Task: estimate the r2SCAN result for Cu3Mg2In3Si4S16 (P-4).
Answer: formation energy -0.84 eV per atom

Q: What does r2SCAN give for Hf5Ti2Sn2N6 (P-6m2)?
A: The shear modulus is 107 GPa and the Young's modulus is 269 GPa.

Q: What does r²SCAN+rVV10 give for Ba2InAs2F (P212121)?
A: The formation energy is -1.89 eV per atom.

Q: What does r2SCAN give for He_i in Y4Zr5W2C8 (C2/m)?
A: The volume that one added He atom takes up is 2.5 Å³.

Q: What does r2SCAN give for Ni3Pd (P63/mmc)?
A: The largest atomic moment is 0.85 μB, the magnetisation is 0.64 T, the size of the spin polarisation at Fermi level is 80 % and the lead of parallel spins over the best other order is 35 meV per magnetic atom.
In experiments on Ni0.75Pd0.25 (alloy, Fm-3m), the saturation moment per atom is 0.59 μB.

Task: estimate the HSE06 result for Ac6Si2O3N6 (P-1).
Answer: computed least direct gap 1.23 eV and computed band gap with spin-orbit coupling 1.12 eV

Q: What does r²SCAN+rVV10 give for Li3CuCd6 (P21/m)?
A: The density is 7.07 g/cm³, the energy above competing phases is 40 meV/atom, the cohesive energy is 1.84 eV/atom and the states at Fermi level is 0.29 per eV per atom.

Q: What does r2SCAN give for Nb12Al3C8 (P63/mcm)?
A: The volume is 13.4 Å³ per atom.

Task: estimate the r2SCAN result for orthorhombic molybdenum nickel boride.
Answer: volume 10.2 Å³ per atom
In the lab, it shows a volume of 10.23 Å³/atom (diffraction).

Task: estimate the r2SCAN result for Re8Al9Ge7 (P4mm).
Answer: formation energy -0.25 eV per atom

Task: estimate the r2SCAN result for CsTh2Ni6Si6 (I4/mmm).
Answer: formation energy -0.60 eV per atom

Q: What does r2SCAN give for Ni5Zn3Ga2 (C2/m)?
A: The formation energy is -0.32 eV per atom.

Q: What does PBEsol give for K2Y2PtTiO8 (P21)?
A: The net magnetic moment is 0.00 μB per atom.

Task: estimate the r2SCAN result for Zr2N2Te (P-3m1).
Answer: shear modulus 72 GPa and Young's modulus 186 GPa

Task: estimate the r2SCAN result for Co4NiPt4 (C2/m).
Answer: density 15.14 g/cm³, energy above competing phases 63 meV/atom, cohesive energy 5.21 eV/atom and states at Fermi level 0.73 per eV per atom

Q: What does r2SCAN give for Dy5Lu3Mg2Ir2 (F-43m)?
A: The density is 9.37 g/cm³ and the states at Fermi level is 0.90 per eV per atom.

Task: estimate the r2SCAN result for Ca2Ta3N6 (C2/m).
Answer: bulk modulus 182 GPa

Task: estimate the r2SCAN result for Sc3CoSi2 (Pnma) (remark: the magnetic order is undecided).
Answer: net magnetic moment 0.03 μB per atom

Q: What does r²SCAN+rVV10 give for SrLaInS4 (Pnma)?
A: The density is 4.62 g/cm³, the energy above competing phases is 27 meV/atom and the cohesive energy is 4.91 eV/atom.

Task: estimate the r2SCAN result for MnFe6Al (Cmmm).
Answer: density 7.24 g/cm³, energy above competing phases 71 meV/atom, cohesive energy 4.38 eV/atom and states at Fermi level 0.46 per eV per atom

Q: What does r2SCAN give for the Mg15NiSi16As32(001) surface (P2)?
A: The surface energy is 0.99 J/m².

Q: What does r2SCAN give for the K2TaNbO6(010) surface (Amm2)?
A: The surface energy is 1.12 J/m².

Q: What does r²SCAN, against HSE06's band edges give for H_i in K2Cu3AlTe4 (C222)?
A: The defect's donor level, below the conduction-band bottom is 1.25 eV, the defect's acceptor level, above the valence-band top is 0.66 eV, the defect's deepest level, from the nearer band edge is 0.66 eV and the formation energy of interstitial H⁺ at the valence-band top is 1.16 eV.

Q: What does the study of adsorption in HSE06+D4 (starting from r²SCAN's structures) give for the (12-1) surface of LaYV2O6 (P21/m) (slab: large)?
A: The adsorption energy of H by HSE06+D4 is -0.19 eV.

Q: What does r2SCAN give for BaNi2B2 (Cmcm)?
A: The bulk modulus is 89 GPa.

Task: estimate the HSE06 result for SiC (Pbca).
Answer: computed band gap 3.28 eV
When SiC (2H, P63mc) is measured, the band gap is 3.33 eV (indirect, exciton gap).

Task: estimate the r²SCAN+rVV10 result for ScGaO3 (Pnma).
Answer: volume 11.7 Å³ per atom

Q: What does r²SCAN+D4 give for Li2TiN2 (P-3m1)?
A: The net magnetic moment is 0.00 μB per atom.

Task: estimate the r2SCAN result for BaPbS2 (P21/c).
Answer: formation energy -1.55 eV per atom

Task: estimate the r2SCAN result for the (112) surface of D022 TaNi3 (I4/mmm) (no spin).
Answer: surface energy 2.57 J/m²

Q: What does HSEsol give for Mg27Cd8SiTe36 (P-4m2)?
A: The volume is 33.3 Å³ per atom.

Task: estimate the r2SCAN result for YPtNbO6 (P-31c).
Answer: density 6.84 g/cm³ and cohesive energy 6.12 eV/atom